Computed values

wurtzite MgTe (P63mc), +2% uniaxial strain along [1-100]; PET-OMAD-S (machine-learned potential); V/N 33.5 Å³ per atom; vs measured: unstrained MgTe (P63mc): volume 33.00 Å³/atom (diffraction)
Y3Sc2Al2N7 (R3m); DFT (PBE); E_form -1.47 eV/atom
Mg2SiO4 (Fd-3m), biaxial ε∥ = -1%, (001) plane; rigid-ion Morse (force field); strain energy 2.001 meV atom⁻¹; half-trace of the in-plane stress tensor (compression negative) -3.380 GPa
SnGeSi2O8 (Immm), at a pressure of 12 GPa; DFT (PBEsol); distance from oxygen to the furthest atom in its first coordination sphere 1.982 angstrom; relative change in volume ΔV/V0 -4.315 %
GdCr2Ge2 (I4/mmm); DFT (PBEsol); density 8.247 g/cm3; ⟨dNN⟩ 2.542 angstrom; lattice parameter along the a axis 3.858 angstrom; length of lattice vector c 11.00 angstrom; average of the 4 shortest interatomic distances from the Cr site 2.424 angstrom
TiCoGe (P-62m), biaxial ε∥ = -0.8%, (0001) plane; MACE-MPA-0 (machine-learned potential); strain energy 1.111 meV atom⁻¹; half-trace of the in-plane stress tensor (compression negative) -1.641 GPa
CoPt2Ni2Si4 (P3m1), +1% axial strain in the [0001] direction; r2SCAN meta-GGA; mean density of states in a window of roughly ±0.2 eV centred on EF 0.456 states/eV per atom
Sc2HfSiO7 (Cm); DFT (PBE); electron effective mass m* 2.25 mₑ
Zr2Te3 (R-3), +1% axial strain in the [0001] direction; DFT (PBE); mean density of states in a window of roughly ±0.2 eV centred on EF 0.472 states/eV per atom
PdSeO4 (C2/c); DFT (PBE); hole effective mass mh* harmonically averaged over directions 3.542 mₑ
InAlP2 (P-4m2), -2% uniaxial strain along [001]; GFN1-xTB (tight binding); strain energy 1.430 meV atom⁻¹; σ_uniaxial (tensile > 0) -0.942 GPa
Al5InAsSb5 (Cm); r2SCAN meta-GGA; electron effective mass m* 0.12 mₑ
Pd2Ge (Pnma); DFT (PBE); E_form -0.51 eV/atom
In5GaN6 (P3m1); DFT (PBEsol); V/N 14.8 Å³ per atom
WMoS4, 2D form, isotropic in-plane strain of -1.5%; GLLB-SC (remark: doubtful); electron effective mass m* 0.66 mₑ
TiNbO4 (Cmmm), applied [001]–[010] shear of +1.12%; MACE-MPA-0 (machine-learned potential); strain energy 0.371 meV atom⁻¹; τ 0.922 GPa
LaAlO3 (Imma); MACE-MPA-0 (machine-learned potential); E_form -3.47 eV/atom; vs measured: La2Al2O6 (R-3c): formation enthalpy -3588 kJ/mol (298 K)
Ni2Cu3 (C2/m), (001) in-plane biaxial strain of -4.5%, no out-of-plane cell relaxation; DFT-LDA (remark: doubtful: the average over energy may be far from the value at the Fermi level itself, and can even change the other way); mean density of states in a window of roughly ±0.2 eV centred on EF 0.660 states/eV per atom
MnP-type NiSi (Pnma), at 15 GPa; DFT (PBEsol); mean density of states in a window of roughly ±0.2 eV centred on EF 0.223 states/eV per atom
Li2AgAs (Cmcm); MACE-MPA-0 (machine-learned potential); E_form -0.46 eV/atom
Tl3AsS3 (R3m), biaxial ε∥ = +2%, (11-20) plane; rSCAN; hole effective mass mh* harmonically averaged over directions 0.498 mₑ
YNbO4 (P21); HSE06@PBE; theoretical bandgap 4.57 eV; vs measured: YNbO4 (monoclinic fergusonite, C2/c): band gap 4.55 eV (powder, UV-vis diffuse reflectance)
LiSrGaP2 (I-4m2), +2% uniaxial strain along [110], other dimensions held; r²SCAN+D3(BJ); theoretical Eg (direct) 1.174 eV
BaPbSn2O6 (Amm2), biaxial ε∥ = +1%, (001) plane; DFT (PBE); electron effective mass m* 0.22 mₑ
NaFeZr2O6 (Amm2); DFT (PBEsol) (remark: not the ground state); E_form -2.38 eV/atom
CuBC (P-6m2); LAK; mean density of states in a window of roughly ±0.2 eV centred on EF 0.119 states/eV per atom
ThPtSn (F-43m); PET-OMat-S (machine-learned potential); bulk elastic modulus 111 GPa
Sr2Cu2SiGe (Pmm2), (001) in-plane biaxial strain of +2%, no out-of-plane cell relaxation; PET-MAD-S 1.6 (machine-learned potential); strain energy 7.195 meV atom⁻¹; half-trace of the in-plane stress tensor (compression negative) 2.414 GPa
rock-salt ScN (Fm-3m); DFT (PBEsol); Poisson's ratio νH in the Hill approximation 0.190; isotropic aggregate VP 9.981 km/s; transverse wave speed cT in a polycrystalline solid 6.175 km/s; elastic Debye temperature θD 908.1 K; vs measured: Debye temperature 721 K
IrCu (Cmmm); DFT (PBE); mean density of states in a window of roughly ±0.2 eV centred on EF 1.005 states/eV per atom; mean carrier speed at the Fermi energy 4.141 10⁵ m/s
TiSTe, 2D form, isotropic in-plane strain of +2%; RPBE (remark: doubtful); work function Φ 4.90 eV
rhombohedral perovskite CsGeBr3; DFT (PBE); theoretical Eg (direct) 0.496 eV